With PBE+D3, we obtain for Rb4Ge(P2S6)2 (C2/c) a lattice constant a of 12.140 Å, a lattice constant b of 7.985 Å, a lattice constant c of 23.560 Å and a cell angle β of 100.10 degrees. In experiments on LuIr2 (Fd-3m), the volume is 17.18 Å³/atom (diffraction). Calculations on cubic Laves phase LuIr2 with PBE0 yield a volume of 17.3 Å³/atom. Calculations on MnPSe3 (R-3) with DFT-PBE yield a volume of 27.1 Å³/atom. Calculations on vacancy-ordered double perovskite Cs2TeBr6 with r2SCAN+rVV10 yield a cohesive energy of 2.69 eV per atom. When TaCl4 (C2/m) is measured, the formation enthalpy is -705 kJ/mol (monoclinic, 298 K). Calculations on TaCl4 (C2/m) with BEEF-vdW, with its ensemble's spread yield a formation energy of -1.44 eV/atom. With DFT (r2SCAN), we obtain for K3Mo10O30 (C2/m) a formation energy of -2.16 eV/atom. In the lab, NbCo3 (phase not stated) shows a formation enthalpy of -14.1 kcal/mol, or -0.153 eV/atom (298 K). With DFT-PBEsol, we obtain for NbCo3 (P6_3mc) a formation energy of -0.13 eV/atom. Experiment gives GdFeO3 (Pnma) a volume of 11.50 Å³/atom (diffraction). Calculations on gadolinium orthoferrite (GdFeO3) with optB88-vdW yield a volume of 11.6 Å³/atom. With vdW-DF-cx, we obtain for rock salt TbN an elastic constant C33 of 368 GPa, an elastic constant C44 of 119 GPa and an elastic constant C66 of 119 GPa. In the lab, Ba2Cu3O4Cl2 (I4/mmm) shows a volume of 19.10 Å³/atom (diffraction). With revPBE+D3, we obtain for Ba2Cu3O4Cl2 (I4/mmm) a volume of 19.1 Å³/atom. Experiment gives CsPbCl3 (Pm-3m) a volume of 35.22 Å³/atom (diffraction). With r2SCAN+D3, we obtain for cubic CsPbCl3 (Pm-3m) a volume of 35.9 Å³/atom. Calculations on CeRu4P12 (Im-3) with SCAN yield a formation energy of -0.76 eV/atom. With rVV10, we obtain for inverse Heusler Fe2CoSi (F-43m) a formation energy of -0.31 eV/atom. With r2SCANh, we obtain for CuAs2O4 (P4_2/mbc) an elastic constant C33 of 176 GPa, an elastic constant C44 of 19.2 GPa and an elastic constant C66 of 26.2 GPa. Calculations on K2EuGeSe5 (P2_1/c) with DFT (r2SCAN) yield a lattice constant a of 11.826 Å, a lattice constant b of 10.000 Å, a lattice constant c of 8.894 Å and a cell angle β of 90.51 degrees. In the lab, PtGe (Pnma) shows a volume of 16.14 Å³/atom (diffraction). With r2SCAN+D3, we obtain for orthorhombic PtGe a volume of 16.1 Å³/atom.